Simulation summary

Compound	Space group	Case	Functional	Remark	Result	measured
Be4BO4N	R3m	-	HSEsol	-	magnetization M 0.00 Bohr magnetons per atom	-
ZrSe2	P-3m1	-	HSE	-	calculated Eg 1.12 eV	band gap = 1.18 eV
NiPd2Te2	P321	(01-12) slab, no spin	r²SCAN	-	surface energy per unit area 0.58 J/m^2	-
NaCo2PtGeO8	C2/m	-	r²SCAN	-	mean atomic volume 12.4 A^3/atom	-
KGa3O5	Pna21	(111) surface	r²SCAN	may be polar	surface energy per unit area 1.04 J/m^2	-
Cu5ZnSe4	P-4	(301) slab	r²SCAN	-	surface energy per unit area 0.39 J/m^2	-
CuSc2SbTe2	P2/m	-	r2SCAN+rVV10	-	theoretical density 5.85 g/cc; energy relative to competing phases 76 meV/atom; cohesive energy Ec 4.37 eV atom⁻¹; Fermi-level density of states 0.09 per eV per atom	-
Ca2Hg3CdO6	C2/m	-	HSE	-	calculated min. direct gap 3.50 eV	-
CsPd15S2	P-3	-	r²SCAN	-	theoretical density 8.99 g/cc; energy relative to competing phases 66 meV/atom; cohesive energy Ec 3.94 eV atom⁻¹; Fermi-level density of states 1.03 per eV per atom	-
KGdOF2	Pnma	(100) surface	r²SCAN	-	surface energy per unit area 0.52 J/m^2	-
Ti12Ta6B36H	Cm	no spin	r²SCAN	-	theoretical density 7.20 g/cc; cohesive energy Ec 6.94 eV atom⁻¹; Fermi-level density of states 0.231 per eV per atom	-
Be8Ge8P15N	P1	-	r²SCAN	-	calculated energy gap including spin-orbit interaction 1.18 eV	-
Ta8C7	P-3m1	-	r²SCAN	-	theoretical density 14.54 g/cc; energy relative to competing phases 12 meV/atom; cohesive energy Ec 8.49 eV atom⁻¹; Fermi-level density of states 0.27 per eV per atom	-
CsSn9Se18	P-3m1	-	r2SCAN+rVV10	-	calculated Eg 0.00 eV	-
Hf2CP	P63/mmc	-	r²SCAN	-	G-modulus 138 GPa; Young's modulus E 334 GPa	-
WSeS	P63mc	-	HSE06+D3	-	ΔHf -0.77 eV atom⁻¹	-
TiNbO3(PO4)	P21	-	HSE	-	calculated min. direct gap 4.19 eV	-
PdF2-type MgF2	-	-	r²SCAN	-	magnetization M 0.00 Bohr magnetons per atom	-
Hf3In2N2	P-3m1	-	r²SCAN	-	ΔHf -1.16 eV atom⁻¹	-
manganosite (MnO)	-	-	r²SCAN	-	ΔHf -1.87 eV atom⁻¹	formation enthalpy = -385.22 kJ/mol (manganosite, 298 K, calorimetry)
NiAl2GeO6	P-3m1	-	r2SCAN+U	-	bulk modulus B0 191 GPa	-
Ga15MoN16	Cm	-	r²SCAN	the magnetic order is undecided	magnetization M 0.00 Bohr magnetons per atom	-
Hf4TlC2Bi3	R-3m	-	r²SCAN	-	ΔHf -0.59 eV atom⁻¹	-
Fe12CN2	P312	(10-12) slab	r²SCAN	-	surface energy per unit area 1.92 J/m^2	-
AuAlF8	C2/m	-	r2SCAN+rVV10	-	mean atomic volume 13.3 A^3/atom	-
RaTe3O9	P21/m	-	HSE	-	calculated min. direct gap 3.49 eV; calculated energy gap including spin-orbit interaction 3.22 eV; theoretical density 6.08 g/cc; energy relative to competing phases 10 meV/atom	-
SrNi4O8	R-3m	(0001) slab	r2SCAN+U+rVV10	-	ionisation energy 2.74 eV	-
V2Al5Ge	P4/mmm	-	r²SCAN	-	ΔHf -0.26 eV atom⁻¹	-
Mg6Zn7InTe7Se7	R3	carriers: electrons	HSE	-	smallest principal electron effective mass (HSE06, no spin-orbit coupling) 0.42 m₀; me* (HSE06 w/o SOC, heaviest direction) 0.43 m₀; assured conduction-band density of states effective mass at the HSE06 level without spin–orbit interaction 0.38 m₀; conduction-band complexity factor from non-SOC HSE06 0.80; assured Fermi surface complexity factor for electrons from HSE06 without spin-orbit coupling 0.80; min[E_CB2(k) − E_CB1(k)] near the CBM (HSE06, SOC neglected) 0.76 eV	-
Ta3C2S2	P-3m1	-	r²SCAN	-	ΔHf -0.90 eV atom⁻¹	-
CuHg2InS4	Pmn21	-	HSE	-	calculated Eg 0.73 eV	-
HgTe	P3221	-	G₀W₀@r2SCAN (with r2SCAN's spin-orbit coupling added)	-	smallest direct bandgap in single-shot GW (G₀W₀) with spin–orbit effects 1.01 eV; calculated G0W0+SOC direct–fundamental gap difference 0.07 eV	-